Calculated properties

* cubic CaCu4In (F-43m): r2SCAN mean density of states in a window of roughly ±0.4 eV centred on EF 0.415 states/eV per atom
* PtB2 (Pmmn): PBEsol mean density of states in a window of roughly ±0.4 eV centred on EF 0.312 states/eV per atom
* tetragonal Ta4Pt5Zn (P4/mmm): r2SCAN+SOC mean density of states in a window of roughly ±0.4 eV centred on EF 0.466 states/eV per atom
* tetragonal Fe2CoPt3 (P4/mmm), Ni_{Co}, x_Ni = 12.5%: r2SCAN mean density of states in a window of roughly ±0.4 eV centred on EF 0.682 states/eV per atom, spin polarisation in the vicinity of the Fermi level -58.59 %, net spin magnetization integrated over the cell 75.48 μ_B, maximum site-projected spin moment 3.283 μ_B
* orthorhombic Fe3CoPt2Ni2 (Pmmm): PBEsol mean density of states in a window of roughly ±0.4 eV centred on EF 0.897 states/eV per atom, spin polarisation in the vicinity of the Fermi level -31.99 %, maximum site-projected spin moment 2.851 μ_B
* Y6As2PTe3 (P-1), neutral P-on-As antisite, 36-atom cell: LDA mean density of states in a window of roughly ±0.4 eV centred on EF 0.358 states/eV per atom
* ZrIn2 (I41/amd): LDA mean density of states in a window of roughly ±0.4 eV centred on EF 0.415 states/eV per atom
* hexagonal CoPt3 (P-6m2): PBEsol mean density of states in a window of roughly ±0.4 eV centred on EF 1.168 states/eV per atom, spin polarisation in the vicinity of the Fermi level -41.12 %, maximum site-projected spin moment 2.070 μ_B [measured: CoPt3 (Pm-3m): ordered moment 1.64 μB (for Co, polarized neutron diffraction)]
* orthorhombic ZrTi2N (Cmmm), neutral V_{Zr}, 36-atom host supercell: PBEsol mean density of states in a window of roughly ±0.4 eV centred on EF 0.696 states/eV per atom
* YB4 (P4/mbm), S substituting for B (site 2 of 3), 3.12% S: PBEsol mean density of states in a window of roughly ±0.4 eV centred on EF 0.136 states/eV per atom
* monoclinic TiPt3Cu2 (P2/m): PBEsol mean density of states in a window of roughly ±0.4 eV centred on EF 0.410 states/eV per atom
* trigonal V3WAl2C2 (P3m1), Mo_{V} (site 3 of 3), sublattice concentration 1/12: PBEsol mean density of states in a window of roughly ±0.4 eV centred on EF 0.558 states/eV per atom
* In6BiSb2Se3 (C2/m): LDA mean density of states in a window of roughly ±0.4 eV centred on EF 0.331 states/eV per atom
* monoclinic IrRh5Al6 (C2/m): LDA mean density of states in a window of roughly ±0.4 eV centred on EF 0.342 states/eV per atom
* Sn4S5 (I4/m): MS-B86bl mean density of states in a window of roughly ±0.4 eV centred on EF 0.385 states/eV per atom
* cubic NbWMo2 (Fm-3m): r2SCAN mean density of states in a window of roughly ±0.4 eV centred on EF 0.462 states/eV per atom